Ba₂Sr₂Se₃Te (I4/mmm, #139), P = 8 GPa | PBEsol | electron effective mass 0.30 mₑ
Ti3MoRu3Co (P4mm), +3% biaxial strain in the (100) plane | LDA | net magnetic moment μ 0.1 μB per atom
InAl₂GaP₃As (Pm, #6) | PBEsol | formation energy -0.4 eV atom⁻¹
CeLi₂Au₃ (P4/mmm, #123) | HSE06 | calculated VBM–CBM gap 0.0 eV
Pb₂Mg₂SSe₃ (P3m1, #156) | PBEsol | calculated VBM–CBM gap 1.0 eV
BiGaTeO₆ (P312, #149) | HSE06 | calculated VBM–CBM gap 3.7 eV [experiment: band gap 3.49 eV (298 K, UV-vis diffuse reflectance)]
BaIn₂O₄ (P2₁/m, #11) | PBEsol | electron effective mass 0.32 mₑ
chalcopyrite AgInSe2 (I-42d), -0.5% biaxial strain in the (110) plane | HSE06 | V/N 28 Å³ per atom [experiment: unstrained AgInSe2 (I-42d): volume 27.27 Å³/atom (diffraction)]
Be₂Ag₄SiGeS₈ (Amm2, #38) | PBEsol | formation energy -0.5 eV atom⁻¹
CrNi8 (I4/mmm) | MEAM (force field) | GH 85.75 GPa | Young's modulus (Voigt–Reuss–Hill average) 223.0 GPa | c11 327.8 GPa | c12 77.50 GPa | c13 152.8 GPa | c33 252.4 GPa
BiAsSe2Te (R-3m) | rev-vdW-DF2 | formation energy -0.2 eV atom⁻¹
M-gadolinium orthoniobate | PBEsol+U+SOC | maximum atom-resolved spin moment 6.807 μB | magnitude of the largest atomic orbital magnetic moment 0.008 μB
Be₂Si₂P₃Sb (C2, #5) | r2SCAN | electron effective mass 0.29 mₑ
MgLaYO₄ (Aem2, #39) | r2SCAN | V/N 13 Å³ per atom
CrMoN₂ (P4/mmm, #123), P = 6 GPa | PBEsol+SOC | calculated VBM–CBM gap 0.0 eV
Rb2NaNF6 (Fm-3m) | AK13 | calculated VBM–CBM gap 3.4 eV